With PBE+U, we obtain for LiSbCrO4 (P4322) a lattice constant a of 6.493 Å and a lattice constant c of 7.860 Å.
Calculations on RbAu3PI (P3m1, trigonal) (strained +1.5% in shear between [11-20] and [0001]) with MACE-MPA-0 (machine-learned potential) yield an energy relative to the unstrained cell of 0.066 meV/atom and a shear stress of 0.040 GPa.
With PBE, we obtain for Na4CaCS (P-6m2, hexagonal) (strained +3% in shear between [11-20] and [0001]) an energy relative to the unstrained cell of 0.475 meV/atom and a shear stress of 0.214 GPa.
Calculations on ordered W0.5Mo0.5SSe (P-6m2, hexagonal) (+2.4% equibiaxial strain in (0001)) with PBE+D3(BJ) yield a computed band gap of 0.15 eV. As measured, W0.5Mo0.5SSe (alloy, P63/mmc) has an optical gap of 1.74 eV (nanostructure, UV-Vis absorbance).
With PBE, we obtain for copper (external pressure of 3 GPa) a density of states within about 0.2 eV of the Fermi level of 0.294 states/eV per atom, a mean Fermi velocity of 10.96 10⁵ m/s, a Drude plasma energy (mean over directions) of 9.161 eV and a resistivity times mean free path, ρλ (mean over directions) of 6.460 10⁻¹⁶ Ω m². In experiments on Cu (Fm-3m) at ambient pressure, the plasma energy is 8.8 eV (Drude fit to optical data).
Calculations on NiRu (R-3m) (+3.6% biaxial strain in the (0001) plane, other dimensions held) with CHGNet 0.3.0 (machine-learned potential) yield an energy relative to the unstrained cell of 47.48 meV/atom and a mean in-plane stress, positive in tension of 15.49 GPa.
With LDA, we obtain for bcc elemental tantalum a volume of 17.2 Å³ per atom. In experiments on it, the volume is 18.06 Å³/atom (diffraction).
With LDA (VWN), we obtain for Hf3NbO8 (Pm-3m, cubic) a computed band gap of 0.00 eV.